NbP (I41md), -1.5% biaxial strain in the (100) plane; PBE; c: 11.26 angstrom; density ρ: 6.551 g/cc; average nearest-neighbor distance ⟨d_NN⟩: 2.525 angstrom; minimum first-shell distance around Nb: 2.516 angstrom; longest Nb bond length in the first coordination shell: 2.536 angstrom; out-of-plane strain normal to (100): 1.343 %; vs lab value: unstrained NbP (I41md): a = 3.334, c = 11.373 Å (single crystal, single-crystal X-ray diffraction); unstrained NbP (β, I41md): density = 6.54 g/cm³ (X-ray)
Cu2O4PbTi (I-4m2, No. 119); PBE; atomic volume: 13.2 Å^3/atom
Al3Co4Fe (P4/mmm, No. 123), (100) plane strained biaxially by +3%, remaining dimensions unchanged; PBE; calculated energy band gap: 0.00 eV
O6ScSr2V (P4/mmm, No. 123), at 4 GPa; PBE; calculated energy band gap: 0.00 eV
Al2GaSb3 (P3m1, No. 156), +2.4% strain applied along the [0001] axis; PBE (remark: without LO-TO splitting); highest phonon wavenumber at q = 0 (without LO–TO splitting): 303 1/cm
Ge2HfSi2Zr3 (Pm, No. 6); PET-MAD-S 1.6 (machine-learned potential); atomic volume: 18.0 Å^3/atom
GaInS2 (P-6m2, No. 187); PBE+D4; atomic volume: 23.5 Å^3/atom
Janus MoSSe, fixed GeSSe cell; WC; ⟨v_F⟩: 2.269 10⁵ m/s
AlGaN3Sc (P3m1, No. 156), fixed ScInAlN3 cell; LDA; calculated energy band gap: 1.24 eV
high quartz (silicon(IV) oxide), biaxial ε_∥ = +1.5%, (10-10) plane; PBE; c: 5.672 angstrom; density ρ: 2.337 g/cc; average nearest-neighbor distance ⟨d_NN⟩: 1.628 angstrom; minimum first-shell distance around O: 1.627 angstrom; longest O bond length in the first coordination shell: 1.633 angstrom; out-of-plane strain normal to (10-10): -1.528 %; vs lab value: unstrained SiO2 (β-quartz, P6222): a = 4.999, c = 5.459 Å, density = 2.53 g/cm³
SrAl2HfO6 (R32), on the lattice of BaAl2HfO6; HSE06; calculated energy band gap: 5.01 eV
In2SSe, sheet, biaxially strained in plane by -1.2%; r²SCAN+D4; calculated minimum direct band gap: 2.441 eV